Calculated properties

r2SCAN+D4 run on tetragonal Li₂TeO₄ (space group P4₁22) finished: net magnetic moment = 0.00 μB/atom
r2SCAN+rVV10 run on monoclinic sodium scandium telluride (Na₂Sc₃Te₆) (space group C2/m), spin-paired calculation finished: volume = 30.1 Å³/atom
HSE06 run on scheelite-type YAsO₄ finished: calculated band gap = 6.22 eV
r2SCAN run on hexagonal intermetallic Lu₃Th (space group P6₃/mmc) (remark: the magnetic order is undecided) finished: net magnetic moment = 0.23 μB/atom
G0W0@r2SCAN run on orthorhombic barium scandium telluride (BaSc₂Te₄) (space group Pnma) finished: calculated excess of the least direct gap over the band gap by G0W0, before the exciton = 0.00 eV
DD-r2SCANH with spin-orbit coupling run on Ba2Cu2Cd2S5 (space group C2/m) finished: calculated band gap = 2.54 eV; vs measured: band gap 2.21 eV (UV-vis diffuse reflectance)
HSE06 run on Tm2Sn2O7 (space group Fd-3m) (remark: 4f levels left out) finished: calculated band gap = 4.50 eV
r2SCAN run on TaNbC2 (space group R-3m), dilute Mo solute finished: heat of solution of Mo = 0.24 eV, heat of solution of Mo at saturation = 0.56 eV, change of volume by one atom of Mo = -1.7 Å³
r2SCAN run on orthorhombic intermetallic FeCo₂Al₈ (space group Immm) finished: mean energy of a set of vacancies = 0.21 eV
PBEsol run on ErCuGe (space group P63mc) (remark: 4f moments left out) finished: net magnetic moment = 0.00 μB/atom
HSE06 with spin-orbit coupling run on Cu2In2Te3S (space group C2) finished: excess of the least direct gap over the band gap by HSE06 with spin-orbit coupling = 0.00 eV, narrowing of HSE06's band gap by spin-orbit coupling = 0.17 eV
r2SCAN+rVV10 run on BaZn5 (space group Cmcm) finished: shear modulus = 36 GPa, Young's modulus = 90 GPa
r2SCAN run on triclinic Mg₃Al₄Mo(HPO₄)₄(PO₄)₄·8H₂O (space group P1) finished: largest atomic moment = 2.16 μB, magnetisation = 0.06 T
r2SCAN run on orthorhombic BaZn₂Si₂O₇ (space group Cmcm) finished: electronic permittivity = 2.88, lowest optical vibration at Γ = 62 cm⁻¹, highest vibration at Γ, with the longitudinal shift = 1063 cm⁻¹
PBEsol run on tetragonal titanium cobalt germanide (Ti₄Co₄Ge₇) (space group I4/mmm) finished: calculated band gap = 0.00 eV
r2SCAN+U run on orthorhombic lithium chromium oxide (Li₄CrO₄) (space group Cmcm) (remark: the magnetic order is undecided) finished: net magnetic moment = 0.22 μB/atom